With r²SCAN+rVV10, we obtain for Ba2MnZn2Sb2O2 in I4/mmm a formation enthalpy of -1.47 eV atom⁻¹.
With HSE12, we obtain for tetragonal TbRu₂B₂ in I4/mmm, no. 139 a volume of 14.8 A^3/atom.
With PBEsol, we obtain for tetragonal MgBeZn₂O₄ in I-42m, no. 121 a direction-averaged hole mass mh (harmonic mean) of 0.829 mₑ, an isotropic shear modulus μ (Hill approximation) of 57.84 GPa, a polycrystalline Young's modulus (Hill) of 154.1 GPa, an elastic modulus C11 of 203.9 GPa and an elastic modulus C12 of 127.0 GPa.
With PBEsol, we obtain for La3InO in P4/mmm a volume of 24.9 A^3/atom.
With r2SCAN, we obtain for tetragonal MgZnO₂ in I4₁/amd, no. 141 (-1.6% axial strain in the [001] direction) an average Poisson strain of 0.534 %.
With HSE06, we obtain for rhombohedral HgSc₄As₄Se in R3m, no. 160 a volume of 28.6 A^3/atom.
Calculations on tetragonal Pt₅Au in P4/mmm, no. 123 with EAM (force field) yield a volume of 15.4 A^3/atom.
Calculations on MnCoNi2Te8 in C2/m with PET-OMat-S (machine-learned potential) (remark: not the ground state; doubtful: it includes the strain energy of another functional's geometry) yield an enthalpy of mixing ΔH_mix from the P2/m end members CoNiTe₄ and MnNiTe₄ of 6.597 meV/atom.
With M06-SX, we obtain for tetragonal HgI (mercury(I) iodide) in I4/mmm, no. 139 a calculated energy band gap of 2.92 eV. As measured, HgI (I4/mmm) has a band gap of 2.37 eV (at 300 K, by optical absorption, on a single crystal).
Calculations on rhombohedral Cs₃Li₃Sb₂ in R-3m, no. 166 with HSE06 (remark: without LO-TO splitting) yield an ω_max(Γ) of 448 cm^-1.
Calculations on B4 magnesium selenide (+0.75% axial strain in the [1-100] direction) with PET-OMat-S+D3(BJ) (machine-learned potential) yield a lowest q = 0 optical phonon frequency ν_opt (minus sign if imaginary) of 51.72 cm^-1.
With r²SCAN+D3(BJ), we obtain for orthorhombic Sr₂K₂AsPO₈ in Amm2, no. 38 (remark: doubtful) a direction-averaged hole mass mh (harmonic mean) of 6.649 mₑ.
Calculations on monoclinic Ba₂CdAl₂O₆ in C2/m, no. 12 with HSE06 yield a lowest q = 0 optical phonon frequency ν_opt (minus sign if imaginary) of -47.96 cm^-1.
With LDA, we obtain for alpha′-Ag₃In ([110], [001] shear strain component = +3.6%) a lowest q = 0 optical phonon frequency ν_opt (minus sign if imaginary) of 98.12 cm^-1.
Calculations on triclinic CdAl₂SeTe₃ in P1, no. 1 (+3% axial strain in the [010] direction) with PBEsol yield a volume of 30.4 A^3/atom.
Calculations on Au in Fm-3m (-1.5% uniaxial strain along [001]) with r2SCAN (remark: doubtful: the k-mesh, or the interpolation on it, may be too coarse) yield a strain energy of -0.629 meV/atom and a uniaxial stress (tension positive) of 0.179 GPa.
With LDA, we obtain for CaTlSeCl in R3m a bulk elastic modulus of 29 GPa.
Calculations on α-CdSO4 in Pmn21 (at 2 GPa) with M06-SX yield a calculated minimum vertical band gap of 6.344 eV.
Calculations on Rh7Ga in Fm-3m (+1.6% uniaxial strain along [001]) with HSE06 yield a DOS within ~0.2 eV of EF of 0.808 states/eV per atom, a strain energy of 2.680 meV/atom and a uniaxial stress (tension positive) of 4.033 GPa.
Calculations on monoclinic CoTe₅ in P2/m, no. 10 (at 2 GPa) with PET-OMat-S (machine-learned potential) (remark: doubtful; without LO-TO splitting) yield an ω_max(Γ) of 222 cm^-1.
With r²SCAN+rVV10, we obtain for orthorhombic CaCoOS in Cmc2₁, no. 36 ([010], [100] shear strain component = +1.5%) a magnetic moment of 0.00 Bohr magnetons per atom.
With LDA, we obtain for cubic K₂HgTe in Fm-3m, no. 225 an average electron effective mass of 0.31 mₑ.
Calculations on ZrAu6Al in P4/mmm with r2SCAN yield a volume of 17.8 A^3/atom.
Calculations on tetragonal Sr₄SbPBr₂ in I-4m2, no. 119 with PBEsol yield a formation enthalpy of -1.57 eV atom⁻¹.
Calculations on tetragonal Cu₄S₃O in I-42m, no. 121 (at 7.5 GPa) with r2SCAN yield a volume of 14.6 A^3/atom.
Calculations on tetragonal Ti₄WNi₃ in P4/mmm, no. 123 with SevenNet-l3i5 (machine-learned potential) (remark: doubtful: it relaxed to a cell whose proportions differ from the given one's by over 8%; without LO-TO splitting) yield an ω_max(Γ) of 255 cm^-1.
With LDA, we obtain for Rb2PdCl3Br in Amm2 (remark: doubtful: it includes the strain energy of another functional's geometry) a formation enthalpy of -1.50 eV atom⁻¹.
With HSE06, we obtain for HgSe in P42/mnm a formation enthalpy of -0.27 eV atom⁻¹. In experiments on HgSe (cubic, F-43m), the formation enthalpy is -59 kJ/mol.
With WC, we obtain for orthorhombic Rb₃AgI₂ in Immm, no. 71 a direction-averaged hole mass mh (harmonic mean) of 1.884 mₑ.
Calculations on monoclinic Y₆AlGaSe₄ in C2/m, no. 12 with PET-MAD-S 1.6 (machine-learned potential) yield a bulk elastic modulus of 72 GPa.
With TM, we obtain for D1a MoNi₄ ((001) biaxial strain, ε = -1.5%) a DOS within ~0.2 eV of EF of 1.064 states/eV per atom.
Calculations on Sn4Te4SeS in P2/m with LDA yield a lowest q = 0 optical phonon frequency ν_opt (minus sign if imaginary) of 43.72 cm^-1.